| formula | symmetry | case | measured | method | remark | result |
|---|---|---|---|---|---|---|
| VMo2CrN4 | P-6m2, No. 187 | (11-20) facet, 4.1-Å-thick slab | - | DFT-r2SCAN | - | surface energy γ 2.8 J/m² |
| Pd5AuIn4 | P4/mmm | Cu substituting for Au, 1 in 4 | - | MACE-MPA-0 (machine-learned potential) | - | substitution energy E_sub 0.2 eV |
| ScZrP2 | R-3m, No. 166 | - | - | PET-OMAD-S (machine-learned potential) | without LO-TO splitting | top zone-centre optical mode 356 cm⁻¹ |
| LaRhAgGa2 | Cmme | - | - | DFT-HSE06 | - | electronic DOS in a window of about ±0.4 eV centered on the Fermi energy 0.434 states/eV per atom |
| Sc3Cu3SiGe2 | P-62m | (10-10) surface, 11.1 Å film | - | DFT (LDA) | doubtful: it includes the strain energy of another functional's geometry | surface energy γ 2.0 J/m² |
| Hf2Zr2SSe7 | P3m1 | neutral Hf interstitial, 48-atom cell | - | HSE06+D3(BJ) | - | computed HOMO-LUMO energy gap ΔEHL 0.000 eV |
| Co4Ga3Al | P4/mmm, No. 123 | - | - | DFT-r2SCAN | - | computed band gap 0.0 eV |
| α-chromium metal | - | (311) facet, 6.4-Å-thick slab | bulk Cr (Im-3m): band gap 0 eV (a metal, no gap) | DFT-r2SCAN | - | computed band gap 0.0 eV |